Simulation summary

Y2In3BAs6 [Cm, #8]; PET-OMat-S (machine-learned potential); formation enthalpy: -0.3 eV atom⁻¹
cubic CeO2; HSE03; calculated band gap: 3.4 eV; vs observed: band gap = 3.2 eV (cubic)
VNbC2 [P-6m2, #187], biaxially strained by -3% in the (0001) plane; PET-OMat-S (machine-learned potential); atomic volume: 10 A^3/atom
SiGe3C4 [P-43m, #215]; GW (G0W0@PBE); calculated lowest direct band-gap energy E_dir: 2.413 eV
MnFeBr6 [R3, #146]; LDA (remark: doubtful: it includes the strain energy of another functional's geometry); formation enthalpy: -0.9 eV atom⁻¹
LiSbO2 [R-3m, #166]; SevenNet-l3i5+D3(BJ) (machine-learned potential); polycrystalline shear modulus in the Voigt-Reuss-Hill approximation: 33.73 GPa; VRH-averaged elastic modulus E: 88.80 GPa; elastic stiffness coefficient c11: 146.4 GPa; elastic stiffness coefficient c12: 80.02 GPa; elastic stiffness coefficient c13: 42.19 GPa; elastic stiffness coefficient c33: 118.9 GPa
tetragonal PbTiO3 [P4mm, #99], +1.5% uniaxial deformation along [100]; GW (G0W0@PBEsol); calculated band gap: 3.9 eV
cubic SrF2 [Fm-3m, #225], (001)-plane biaxial strain: +1.5%, cell clamped out of plane; PBE+D3(BJ); m_e*: 0.52 m_e
HfZrGe2O8 [I-4, #82]; PBEsol; m_e*: 0.83 m_e
Ru2B3 [P63/mmc], +1% biaxial strain in the (10-10) plane; r²SCAN; unit-cell edge length c: 12.91 angstrom; density: 8.210 g cm⁻³; ⟨d_NN⟩: 2.057 angstrom; min. B–1NN distance: 1.853 angstrom; maximum distance from B to its first-shell neighbors: 2.206 angstrom; out-of-plane strain ε_⊥ for the (10-10) orientation: -0.758 %; vs observed: unstrained Ru2B3 (hexagonal, P63/mmc): a = 2.905, c = 12.81 Å, density = 8.32 g/cm³ (theoretical density)
cubic perovskite CaHfO3 [Pm-3m], at 3 GPa; r²SCAN (remark: doubtful); harmonic mean of the directional hole effective masses: 1.253 m_e
Y2PTe2Se [P-3m1, #164]; MACE-MPA-0 (machine-learned potential); compression modulus: 64 GPa
InGaAlN3 [Cm, #8]; SCAN; harmonic mean of the directional hole effective masses: 0.518 m_e
B1 PbS, biaxially strained by +1.5% in the (001) plane; optB86b-vdW (remark: without LO-TO splitting); highest phonon wavenumber at q = 0 (without LO–TO splitting): 74 1/cm; vs observed: unstrained PbS (Fm-3m): highest zone-centre phonon = 65.04 cm⁻¹ (300 K, zone-centre TO phonon)
IrCo7Si4 [Pmm2]; PBEsol; density: 9.134 g cm⁻³; ⟨d_NN⟩: 2.302 angstrom; lattice parameter along the a axis: 3.649 angstrom; b-axis length: 4.774 angstrom; unit-cell edge length c: 7.483 angstrom; ⟨d_NN⟩ (Ir site, 11-fold coordination): 2.555 angstrom
LaIr3Ge2 [P6/mmm, #191], -1.5% uniaxial deformation along [1-100]; PBEsol; calculated band gap: 0.0 eV
TiO2 [Fd-3m, #227], at 4.5 GPa; PBEsol; direction-averaged optical dielectric constant: 3.190; polarization-averaged long-wavelength refractive index: 1.786; n_e − n_o: 0.000; vs observed: TiO2 (P42/mnm) at ambient pressure: electronic permittivity = 6.34 (average over crystal directions); TiO2 (anatase, I41/amd) at ambient pressure: refractive index = 2.6 (at 589 nm, single value); TiO2 (rutile, P42/mnm) at ambient pressure: size of the birefringence = 0.2869 (at 589 nm, 298 K)
Hf5Ga3 [P63/mcm, #193]; PET-MAD-S 1.6 (machine-learned potential); atomic volume: 20 A^3/atom; vs observed: volume = 19.48 Å³/atom (diffraction)
WC-type NbN; r²SCAN; atomic volume: 11 A^3/atom; vs observed: volume = 10.44 Å³/atom (diffraction)
cubic PbZrO3 [Pm-3m]; PET-MAD-S 1.6 (machine-learned potential) (remark: without LO-TO splitting); highest phonon wavenumber at q = 0 (without LO–TO splitting): 551 1/cm
CeH3O3 [P63/m, #176]; PBE; calculated band gap: 0.0 eV
YCd [Pm-3m, #221]; optB88-vdW (remark: doubtful: the average over energy may be far from the value at the Fermi level itself, and can even change the other way); mean density of states in a window of roughly ±0.2 eV centred on E_F: 1.211 states/eV per atom
Zr2SbN2 [I4/mmm, #139], at 2 GPa; r²SCAN (remark: without LO-TO splitting); highest phonon wavenumber at q = 0 (without LO–TO splitting): 706 1/cm
MgCd2S2Se [P3m1, #156]; SevenNet-l3i5 (machine-learned potential); elastic stiffness coefficient c44: 13.87 GPa; ν_VRH: 0.352; longitudinal sound speed in the polycrystalline material: 4.124 km/s; transverse elastic wave velocity in the polycrystal: 1.971 km/s; θ_D^el: 221.7 K
K2PdF6 [Fm-3m]; PBEsol; formation enthalpy: -2.1 eV atom⁻¹; vs observed: K2PdF6 (P-3m1): formation enthalpy = -2040 kJ/mol (at 298 K, by solution calorimetry)
GaAl3Sb2As2 [R3m, #160]; PBE+D3; formation enthalpy: -0.3 eV atom⁻¹
Al4P2AsN [Pmm2, #25], at 1.5 GPa; PBE; calculated band gap: 0.0 eV
ZrNbN2 [P3m1, #156]; PBEsol; atomic volume: 11 A^3/atom
HfZrNbSe6, atomically thin sheet, ε_biax = +0.75% in plane; PET-OMAD-S (machine-learned potential); strain energy: 0.947 meV atom⁻¹; mean in-plane stress (σ_xx + σ_yy)/2 (negative in compression): 0.535 N/m
anti-K2NiF4-type Ca4Sb2O; HSE06@PBE; calculated lowest direct band-gap energy E_dir: 2.002 eV
InAlSe3 [P63/mmc]; SevenNet-l3i5 (machine-learned potential); lowest q = 0 optical phonon frequency ν_opt (minus sign if imaginary): -65.06 1/cm
Tl3SbS3 [R3m, #160]; HSE06@PBE; calculated lowest direct band-gap energy E_dir: 1.775 eV